Volume: theory against experiment

alpha-Bi2O2(SeO3). Calculations give 15.89 Å³/atom with DFT (PBEsol), 16.49 Å³/atom with PBE0, 17.02 Å³/atom with DFT (PBE), 16.54 Å³/atom with hybrid DFT (HSE06) and 16.19 Å³/atom with DFT (r2SCAN). Experiment gives 15.91 Å³/atom (293 K, diffraction).

Ca2(HF)2(AsF6)(HF2)2F (P4322). Calculations give 11.17 Å³/atom with DFT (r2SCAN). Measurements give 11.20 Å³/atom (diffraction).

TbAl2Si2 (P-3m1). Calculations give 20.04 Å³/atom with DFT (r2SCAN), 19.6 Å³/atom with DFT (PBEsol), 19.84 Å³/atom with vdW-DF-cx and 20.26 Å³/atom with SevenNet-l3i5 (machine-learned potential). Experiment gives 20.00 Å³/atom (diffraction).

Er3Al5O12 (Ia-3d). Calculations give 10.28 Å³/atom with DFT-LDA, 10.61 Å³/atom with PBE0, 10.62 Å³/atom with hybrid DFT (HSE06), 10.62 Å³/atom with DFT (r2SCAN) and 10.93 Å³/atom with DFT (PBE). In the lab it is 10.78 Å³/atom (293 K, diffraction) and 10.75 Å³/atom (295 K, diffraction).